Q: What does PBEsol give for Cd5Se4Te in R-3m (remark: without LO-TO splitting)?
A: The highest phonon wavenumber at q = 0 (without LO–TO splitting) is 161 cm^-1.

Task: estimate the HSE06 result for rhombohedral sodium tantalum bismuth oxide (Na₂TaBiO₆) in R3.
Answer: theoretical min. direct gap 3.073 eV

Task: estimate the r2SCAN result for orthorhombic Zn₃Se₂Te in Imm2.
Answer: V/N 25 Å³ per atom

Q: What does LDA give for rhombohedral Al₅P₃Bi₂ in R3m?
A: The density of states within about 0.2 eV of the Fermi energy is 0.092 states/eV per atom.

Q: What does DD-RSH-CAM give for BaHgO2 in P63/mmc?
A: The theoretical min. direct gap is 5.503 eV.

Q: What does MACE-MPA-0 (machine-learned potential) give for zinc-blende cadmium sulfide?
A: The V/N is 26 Å³ per atom.
In the lab, CdS (F-43m) shows a volume of 24.81 Å³/atom (diffraction).

Q: What does PET-OMAD-S (machine-learned potential) give for Ti3Au in P4/mmm (remark: without LO-TO splitting)?
A: The highest phonon wavenumber at q = 0 (without LO–TO splitting) is 260 cm^-1.

Task: estimate the r2SCAN result for orthorhombic intermetallic HfZrCo₂Zn in Imm2 ([010] axis strained by +2.25%, remaining dimensions unchanged).
Answer: lowest zone-centre optic mode frequency (negative when imaginary) 121.6 cm^-1

Q: What does HSE06 give for rhombohedral indium gallium phosphide (In₃Ga₄P₇) in R3m (at the lattice parameters of In₃Ga₄As₇)?
A: The theoretical min. direct gap is 0.978 eV.

Q: What does MS2 give for tetragonal barium gold magnesium silicide (BaAuMg₂Si) in I4mm?
A: The V/N is 24 Å³ per atom.

Q: What does MS0 give for monoclinic niobium molybdenum silicide (NbMoSi₄) in C2/m (at 1.5 GPa)?
A: The theoretical band-gap energy is 0.0 eV.

Q: What does PET-OMat-S (machine-learned potential) give for trigonal intermetallic CaSn₂ in P3̄m1 (uniaxially strained by +4.5% along [112̄0]) (remark: without LO-TO splitting)?
A: The highest phonon wavenumber at q = 0 (without LO–TO splitting) is 148 cm^-1.

Task: estimate the SCAN0 result for tetragonal Ga₂AlNP₂ in I4̄m2.
Answer: theoretical band-gap energy 2.4 eV

Task: estimate the GFN1-xTB (tight binding) result for GeSi3 in P-4m2.
Answer: theoretical min. direct gap 0.446 eV

Task: estimate the MACE-MPA-0 (machine-learned potential) result for tetragonal intermetallic Zr₂AlIn in I4/mmm (remark: without LO-TO splitting).
Answer: highest phonon wavenumber at q = 0 (without LO–TO splitting) 217 cm^-1

Task: estimate the PBEsol result for orthorhombic scandium indium nitride (ScIn₂N₃) in Cmc2₁ (remark: doubtful).
Answer: static ε_r 13

Task: estimate the PBEsol result for orthorhombic lanthanum silver oxide (LaAgO₃) in Ama2.
Answer: harmonic average of the effective mass of holes over crystal directions 2.054 m0, G_VRH 48.79 GPa, VRH-averaged elastic modulus E 127.7 GPa, Poisson's ratio from the Hill-averaged bulk and shear moduli 0.308 and polycrystalline longitudinal sound velocity 5.137 km s⁻¹

Q: What does r²SCAN+D3(BJ)-ATM give for monoclinic barium bismuth oxyborate (BaBiBO₄) in C2/m?
A: The E_f is -2.4 eV per atom.

Q: What does SevenNet-l3i5 (machine-learned potential) give for tetragonal intermetallic WMoPt₄ in P4/mmm?
A: The E_f is -0.2 eV per atom.

Task: estimate the r2SCAN result for zinc-blende GaAs in F-43m (+2.4% uniaxial strain along [111]).
Answer: ΔE vs. the undeformed cell 5.565 meV atom⁻¹ and uniaxial stress (+ tensile, − compressive) 3.326 GPa

Task: estimate the MACE-MPA-0 (machine-learned potential) result for orthorhombic magnesium orthosilicate (Mg₂SiO₄) in Cmc2₁ (at 5 GPa).
Answer: V/N 9 Å³ per atom
Experiment gives Mg2SiO4 (Pnma) at ambient pressure a volume of 10.31 Å³/atom (77 K, diffraction).

Task: estimate the mBEEF result for Ba2H3Br in P-3m1 (on the lattice of Ba2H3I).
Answer: theoretical min. direct gap 3.390 eV

Task: estimate the r²SCANh result for orthorhombic Sn₂H₃Br in Cmcm.
Answer: theoretical band-gap energy 1.2 eV

Task: estimate the PBEsol result for tetragonal intermetallic YPtAu₂ in I4/mmm.
Answer: ⟨ρλ⟩ (orientational average) 15.51 10⁻¹⁶ Ω m², ρ_0λ within the basal plane 15.25 10⁻¹⁶ Ω m², out-of-plane (c-axis) ρλ product 16.05 10⁻¹⁶ Ω m², Poisson's ratio from the Hill-averaged bulk and shear moduli 0.386, polycrystalline longitudinal sound velocity 3.576 km s⁻¹ and transverse wave speed c_T in a polycrystalline solid 1.541 km s⁻¹